Relaxed structures from a DFT study of Re on As's site in As2Se3 (P21/c)

They can include metastable forms and reference structures, such as a clean host or a free molecule. Learned potentials proposed many of the starting structures, and made any amorphous part.

A periodic cell (As23ReSe36, net moment 2 μB), relaxed in HSE06 with forces of up to 0.12 eV/Å left:
60
Lattice="0 9.9959 0 0.1042 0 12.0943 12.9675 0 0.0064" pbc="T T T"
As 3.835 6.703 0.226
As 12.508 6.744 0.239
As 8.247 6.774 0.227
Se 0.247 8.815 1.176
Se 4.503 8.779 1.182
Se 8.836 8.878 1.172
Se 6.182 2.113 1.445
Se 10.518 2.218 1.403
Se 1.819 2.107 1.518
Se 2.318 5.957 1.961
Se 6.735 6.006 1.955
Se 10.965 6.073 2
As 10.494 8.278 2.821
As 1.755 8.088 2.911
As 6.056 8.102 2.889
As 9.142 3.305 3.095
As 0.318 3.003 3.236
As 4.783 3.096 3.18
Se 4.192 0.975 4.125
Se 8.803 1.093 4.149
Se 12.555 0.875 4.158
Se 4.697 7.048 4.609
Se 0.305 7.172 4.629
Se 9.12 7.552 4.687
Se 1.903 3.746 4.889
Se 10.637 3.731 4.907
Se 6.408 3.767 4.857
Re 10.784 1.405 5.749
As 7.059 1.684 5.783
As 2.645 1.707 5.852
As 1.774 8.247 6.267
As 6.061 8.211 6.257
As 10.335 8.849 6.354
Se 11.065 6.603 7.107
Se 2.407 6.144 7.211
Se 6.792 6.163 7.237
Se 12.406 2.389 7.342
Se 8.631 2.657 7.376
Se 4.067 2.859 7.459
Se 4.551 8.974 7.983
Se 0.42 9.033 8.101
Se 8.71 9.149 8.09
As 3.952 6.844 8.916
As 8.333 6.926 8.923
As 12.601 6.907 8.908
As 7.062 1.829 9.199
As 2.703 1.901 9.23
As 11.264 1.692 9.321
Se 10.751 3.927 10.062
Se 6.472 4 10.071
Se 2.147 4.015 10.211
Se 2.571 7.841 10.654
Se 6.902 7.842 10.67
Se 11.25 7.9 10.675
Se 4.317 1.163 10.868
Se 8.493 1.198 10.991
Se 12.965 1.151 10.951
As 4.961 3.241 11.832
As 9.223 3.321 11.832
As 0.588 3.238 11.905
